Simulation summary

gallium monotelluride (GaTe), nanosheet, in-plane ε_xx = ε_yy = -0.5% by LDA -> VBM depth below vacuum 5.08 eV
ScPb2SbO6 (P4/mmm), at 4 GPa by HSE06 -> computed lowest direct bandgap 3.375 eV
germanium(II) selenide (GeSe), nanosheet, in-plane ε_xx = ε_yy = +1.6% by MS2 -> electron affinity (EA) 3.43 eV
CsRbO (No. 216), -1.5% biaxial strain parallel to (001), zero out-of-plane strain by GGA-PBE (remark: doubtful) -> harmonic mean of the directional hole effective masses 2.256 m₀
CuAlNBr (R3m), on the lattice of CuAlNCl by MS2 -> near-Fermi-level density of states (DOS, window half-width ≈ 0.2 eV) 0.385 states/eV per atom, Fermi-surface average of v_F 3.666 10⁵ m/s
MgCoO₂ (No. 8) by GGA-PBE (remark: not the ground state) -> magnetic moment per atom 0.75 μB per atom
SnGeO₄, nanosheet, uniaxial ε = +0.8% along the shortest lattice translation by GGA-PBE -> ΔE vs. the undeformed cell 0.538 meV/atom, in-plane uniaxial stress (+ tensile, − compressive) 0.941 N/m
ReTiMo₂Te₈ (No. 25) by rVV10 -> average volume per atom 26.8 A^3/atom
Ag₂GaAlO₄ (No. 164) by SevenNet-l3i5 (machine-learned potential) -> polycrystalline shear modulus in the Voigt-Reuss-Hill approximation 48.34 GPa, E_Hill 130.6 GPa, elastic stiffness constant C11 237.0 GPa, elastic stiffness constant C12 81.67 GPa, elastic stiffness constant C13 74.02 GPa, elastic stiffness constant C33 407.4 GPa
Ru₃Ga (No. 194) by GGA-PBEsol (remark: doubtful: the average over energy may be far from the value at the Fermi level itself, and can even change the other way) -> near-Fermi-level density of states (DOS, window half-width ≈ 0.2 eV) 1.490 states/eV per atom
Sr₂Cu₃O₄Br₂ (No. 139), [001] axis strained uniaxially by -1% by SevenNet-l3i5 (machine-learned potential) -> average volume per atom 18.9 A^3/atom [lab value: unstrained Sr2Cu3O4Br2 (I4/mmm): volume = 18.22 Å³/atom (diffraction)]
cubic barium metatitanate by LDA (remark: doubtful) -> harmonic mean of the directional hole effective masses 1.087 m₀